Computed values

Crystal  Space group  Case  Method  Remark  Result  experiment
Pb<sub>2</sub>SiS<sub>4</sub> (lead thiosilicate)  No. 40  -  SevenNet-0 (machine-learned potential)  without LO-TO splitting  highest optical phonon frequency at Γ 484 cm^-1  -
Sc<sub>6</sub>O<sub>6</sub>SeS<sub>2</sub>  No. 162  -  HSE06  -  computed E<sub>g</sub> (direct) 2.926 eV  -
α-zinc phosphide  No. 137  -3% (001) biaxial strain, out-of-plane dimension fixed  GW (G0W0@r²SCAN)  -  computed E<sub>g</sub> 0.90 eV  unstrained Zn3P2 (P42/nmc): band gap = 1.5 eV
TiMo<sub>5</sub>  No. 65  -  HSE06  -  formation enthalpy -0.11 eV per atom  -
ScTe4  P4/mcc  -  rSCAN  doubtful  DOS within ~0.2 eV of E<sub>F</sub> 0.356 states/eV per atom  -
FrK2Au3Sb2  R-3m  -  HSE06  -  computed E<sub>g</sub> (direct) 1.479 eV  -
UBi<sub>2</sub>O<sub>6</sub>  No. 164  +1.5% biaxial strain parallel to (0001)  r2SCAN  -  E(ε) − E(0) 4.742 meV atom⁻¹; average of the two in-plane principal stresses (tension taken as positive) 3.586 GPa  -
MgCo<sub>4</sub>Ga<sub>3</sub>  No. 166  -  PET-OMat-S (machine-learned potential)  -  elastic constant C<sub>44</sub> 70.23 GPa; ν<sub>H</sub> 0.275; polycrystalline longitudinal sound velocity 5.762 km/s; transverse elastic wave velocity in the polycrystal 3.212 km/s; elastic-constant Debye temperature T<sub>D</sub> 462.0 K  -
Rb2Ga2PbSn  P4mm  -  TM  doubtful  DOS within ~0.2 eV of E<sub>F</sub> 0.390 states/eV per atom  -
Y2PdMn3Sn4  P-4m2  -  AM05  doubtful: it includes the strain energy of another functional's geometry  formation enthalpy -0.17 eV per atom  -
ordered Ta<sub>0.75</sub>Nb<sub>0.25</sub>N  No. 44  +1% biaxial strain parallel to (010)  r2SCAN  -  maximum distance from Nb to its first-shell neighbors 2.254 Å; strain perpendicular to the (010) plane -0.340 %  -
Ga<sub>2</sub>Se<sub>2</sub>Te  No. 109  -1.5% biaxial strain parallel to (001)  PBEsol  -  electron band mass 0.33 mₑ  -
V8Pt  I4/mmm  -  r²SCAN+rVV10  -  DOS within ~0.2 eV of E<sub>F</sub> 0.997 states/eV per atom  -
CsPH  No. 1  -  r2SCAN  -  transverse elastic wave velocity in the polycrystal 1.040 km/s; elastic-constant Debye temperature T<sub>D</sub> 109.1 K  -
Zr<sub>2</sub>IrRh<sub>3</sub>  No. 166  -  r2SCAN  -  computed E<sub>g</sub> 0.00 eV  -
TlCoCl<sub>3</sub> (thallium cobalt trichloride)  No. 194  all spins aligned parallel  PBEsol  -  magnetization M 0.60 Bohr magnetons per atom  -
Pb<sub>3</sub>Cd<sub>2</sub>S<sub>3</sub>Te<sub>2</sub>  No. 160  -  HSE06  -  length of lattice vector a 4.241 Å; cell length c 51.78 Å; ρ 7.397 g/cm3; ⟨d<sub>NN</sub>⟩ 2.938 Å; minimum first-shell distance around Te 2.999 Å; maximum distance from Te to its first-shell neighbors 3.214 Å  -
manganese aluminum boride MAB phase  No. 65  -  v2-sregTM  -  DOS within ~0.2 eV of E<sub>F</sub> 0.444 states/eV per atom; spin polarisation of the electronic states near the Fermi level 9.70 %; maximum site-projected spin moment 0.336 μ_B  ordered moment = 0.71 μB (for Mn, 1.6 K, neutron powder diffraction)
Sr<sub>3</sub>Al<sub>2</sub>O<sub>6</sub> (tristrontium aluminate)  No. 139  -  LDA  -  electron band mass 0.54 mₑ  -
Ba<sub>2</sub>CdN<sub>2</sub>  No. 139  uniaxial ε_[110] = +1%, ε<sub>⊥</sub> = 0  GLLB-SC  doubtful  electron band mass 0.67 mₑ  -
La<sub>2</sub>O<sub>3</sub> (lanthanum oxide)  No. 164  fixed Pu<sub>2</sub>O<sub>3</sub> cell  r2SCAN  -  elastic constant C<sub>33</sub> 179.4 GPa; elastic constant C<sub>44</sub> 94.84 GPa; ν<sub>H</sub> 0.347; polycrystalline longitudinal sound velocity 6.036 km/s; transverse elastic wave velocity in the polycrystal 2.918 km/s; elastic-constant Debye temperature T<sub>D</sub> 399.0 K  unstrained La2O3 (P-3m1): Debye temperature = 433 K
AsNaO6Sc2  R3, No. 146  -  HSE06  -  computed E<sub>g</sub> 5.49 eV  -
SrCrO<sub>2</sub>  No. 123  -  PBEsol  not the ground state  average volume per atom 13.3 Å³ per atom  -
MgCd2HgSe4  P3m1  -  PET-OMat-S (machine-learned potential)  -  bulk elastic modulus 44 GPa  -
wolframite-type magnesium tungstate  No. 13  -0.5% uniaxial deformation along [010]  PBEsol  -  electron band mass 2.30 mₑ  -
Zn2SeS  Pmc21  -  DSH  -  computed E<sub>g</sub> 3.23 eV  -
B19 TiPd  No. 51  -3.6% uniaxial deformation along [100]  r2SCAN  -  length of lattice vector a 4.396 Å; b lattice parameter 2.814 Å; cell length c 4.946 Å; ρ 8.374 g/cm3; ⟨d<sub>NN</sub>⟩ 2.667 Å; minimum first-shell distance around Ti 2.667 Å  TiPd (Pmma): a = 4.55 Å (powder, X-ray diffraction, on the paper's own axes)
ordered CoGa<sub>0.75</sub>Al<sub>0.25</sub>  No. 166  at 3 gigapascals  r2SCAN  -  change in cell volume -1.427 %  -
ScMn<sub>2</sub>Al<sub>5</sub>  No. 139  -  SOGGA11  -  magnetization M 0.00 Bohr magnetons per atom  -
SnH3BrClF  Pnma  -  HISS  -  computed E<sub>g</sub> (direct) 4.798 eV; harmonic mean of the directional hole effective masses 2.889 mₑ  -
NiZrGeAs  P4/nmm  at 4 GPa  TASK  doubtful: the run may have ended in a false, metastable or unconverged electronic or spin state  magnetization M 0.07 Bohr magnetons per atom  -
VCo<sub>2</sub>Al  No. 123  -  PBEsol  -  average volume per atom 11.5 Å³ per atom  -